Computed values

Calculations on CsKCa2As2 (space group P4mm) with DFT-r2SCAN yield an energy of formation of -1.04 eV per atom.
With PET-MAD-S 1.6 (machine-learned potential), we obtain for Fr2PtF5 (space group P4/mmm) an energy of formation of -2.37 eV per atom.
With DFT-PBEsol, we obtain for Lu6PtIn2 (space group P-62m) an energy of formation of -0.52 eV per atom.
Calculations on MgZn2SeTe2 (space group P3m1) with DFT-HSE06 yield an energy of formation of -0.80 eV per atom.
With DFT-HSE06, we obtain for Heusler FeCo2In an energy of formation of -0.11 eV per atom.
Calculations on Li2MgCdSb2 (space group P-4m2) with DFT-HSE06 yield an energy of formation of -0.57 eV per atom.
Calculations on PuSb (space group Fm-3m) with DFT-r2SCAN yield an energy of formation of -1.04 eV per atom. In the lab, it shows a formation enthalpy of -150 kJ/mol (298 K).
Calculations on Pb3SnS2Se2 (space group Pmm2) with optB86b-vdW yield an energy of formation of -0.61 eV per atom.
With DFT-HSE06, we obtain for MgGeAl2In2O8 (space group Cm) an energy of formation of -2.12 eV per atom.
With LAK, we obtain for K2CaBr4 (space group I4/mmm) an energy of formation of -2.20 eV per atom.
With TM, we obtain for TaCuGa2 (space group P4/mmm) an energy of formation of -0.26 eV per atom.
Calculations on BiAs7O12 (space group P1) with r2SCAN+D3(BJ) yield an energy of formation of -1.27 eV per atom.
Calculations on FeGa6Ge2 (space group P-62m) with DFT-PBEsol yield an energy of formation of -0.01 eV per atom.
Calculations on proustite silver thioarsenite with DFT-PBEsol yield an energy of formation of -0.09 eV per atom. In the lab, Ag3AsS3 (R3c) shows a formation enthalpy of -111.3 kJ/mol (powder, 298 K, high-temperature reaction calorimetry).
Calculations on TaMo2Ni (space group R-3m) with optB88-vdW (remark: doubtful: it includes the strain energy of another functional's geometry) yield an energy of formation of 0.26 eV per atom.
With PET-MAD-S 1.6 (machine-learned potential), we obtain for TaNb2W5 (space group Cmcm) an energy of formation of -0.05 eV per atom.